Computed values

When the yttrium molybdenum oxide YMo₃O₁₁ [P2₁] is calculated with r²SCAN+U, the average volume per atom is 14.4 Å^3/atom.
We ran r2SCAN on Cs₂Ga₂O(BO₃)₂ [P3̄1c] and found that its average volume per atom is 16.5 Å^3/atom. Experimentally, Cs2Ga2O(BO3)2 (P21/c) has a volume of 16.25 Å³/atom (295 K, diffraction).